| Compound | Symmetry | System | observed | Theory | Remark | Highest phonon wavenumber at q = 0 (without LO–TO splitting) [1/cm] |
|---|---|---|---|---|---|---|
| ordered In₀.₆Ga₀.₄As₀.₄P₀.₆ | R3m | - | - | r²SCAN | without LO-TO splitting | 361 |
| Heusler SnPd₂Y | - | - | - | HSE | doubtful: differences from other cells or methods may come from unequal k-meshes, smearings or other settings; without LO-TO splitting | 171 |
| RhMoV₂ | P4/mmm | - | - | HSE | without LO-TO splitting | 281 |
| Ta2CoAl3 | R-3m | +1% uniaxial strain along [11-20] | - | r²SCAN | without LO-TO splitting | 549 |
| Pb₃BeSTe₃ | R3m | - | - | PET-OMat-S (machine-learned potential) | without LO-TO splitting | 556 |
| CaSnN2 | I-42d | - | - | SOGGA | without LO-TO splitting | 650 |
| Hf₃C₂N | P3̄m1 | - | - | GGA-PBEsol | without LO-TO splitting | 658 |
| YFrTe₂ | P6₃/mmc | - | - | PET-MAD-S 1.6 (machine-learned potential) | without LO-TO splitting | 171 |
| InKS₂ | R3m | - | - | PET-OMAD-S (machine-learned potential) | without LO-TO splitting | 277 |
| PtK₂F₆ | Fm3̄m | - | - | vdW-DF2 | without LO-TO splitting | 531 |
| RhCdTlCl₆ | P312 | +1% biaxial strain parallel to (101̄0), zero out-of-plane strain | - | PET-OMAD-S (machine-learned potential) | without LO-TO splitting | 311 |
| Ir₃BaB₂ | P6/mmm | - | - | SG4 | without LO-TO splitting | 640 |
| Ga2Al2BP5 | R3m | +0.5% biaxial strain in the (10-10) plane | - | r²SCAN | without LO-TO splitting | 704 |
| ZnSiP₂ | Pna2₁ | - | ZnSiP2 (I-42d): highest zone-centre phonon 494 cm⁻¹ (optical phonon spectroscopy) | r²SCAN | without LO-TO splitting | 501 |
| Y₂O₂Te | I4/mmm | - | - | r²SCAN | without LO-TO splitting | 518 |
| Sr2ZnTe2F2 | P-4m2 | - | - | r²SCAN | without LO-TO splitting | 279 |